First-principles data

r2SCAN run on monoclinic caesium tin chloride in P2_1/c, No. 14, (001) facet, 15.3-Å-thick slab finished: electron affinity χ = 2.88 eV [experimental value: CsSnCl3 (Pm-3m): electron affinity = 3.47 eV (film, IPES aligned with DFT DOS)]
LDA run on ordered Mg0.25Zn0.75S0.25Se0.75 in Cm, No. 8, (010) facet, 8.0-Å-thick slab finished: electron affinity χ = 4.04 eV
GAM run on ZnB2C8N8, neutral C-on-N antisite (site 2 of 2) in a sheet, 19-atom cell (remark: doubtful) finished: electron affinity χ = 8.93 eV
LDA run on RbKBrI in P4/mmm, (110) surface, 3.5 Å film finished: electron affinity χ = 1.92 eV
PBEsol run on tin(IV) oxide in Fd-3m, No. 227, (001) facet, 9.0-Å-thick slab finished: electron affinity χ = 5.22 eV [experimental value: SnO2 (P42/mnm): electron affinity = 4.8 eV]
r2SCAN run on AgCaF3 in R3c, No. 161, (11-20) facet, 11.9-Å-thick slab finished: electron affinity χ = 3.31 eV
r2SCAN run on SnGe3S2Se2 in R3m, (11-20) surface, 5.9 Å film finished: electron affinity χ = 4.08 eV
HSE06 run on dipotassium hexafluoronickelate in Fm-3m, No. 225, (110) facet, 8.6-Å-thick slab finished: electron affinity χ = 5.68 eV
HSEsol run on Ge2O3, Se_{O} defect in a sheet, 1 in every 18 substituted (remark: doubtful) finished: electron affinity χ = 2.16 eV
HSE06 run on Pb2CdSSe2 in I4mm, (100) surface, 8.4 Å film finished: electron affinity χ = 3.50 eV
WC run on Br2S2Zr, Cl_{Br} defect in a sheet, x_Cl = 25% (remark: doubtful: the result may have an error that comes from the set-up or the analysis) finished: electron affinity χ = 4.62 eV
PBEsol run on Ga2NP in Cm, No. 8, (010) facet, 8.8-Å-thick slab finished: electron affinity χ = 4.39 eV
r2SCAN run on Cs2I6Po in Fm-3m, No. 225, (111) facet, 13.5-Å-thick slab finished: electron affinity χ = 4.08 eV
HSE06+D3 run on AuPS2 in Pm, No. 6, two-dimensional structure, layer count 2 (remark: doubtful) finished: electron affinity χ = 3.68 eV
rVV10 run on CaHOF in Pmn21, (010) surface, 11.1 Å film finished: electron affinity χ = 2.12 eV
HSE06 run on Ag2F4Pd in P2_1/c, No. 14, (010) facet, 4.4-Å-thick slab finished: electron affinity χ = 4.76 eV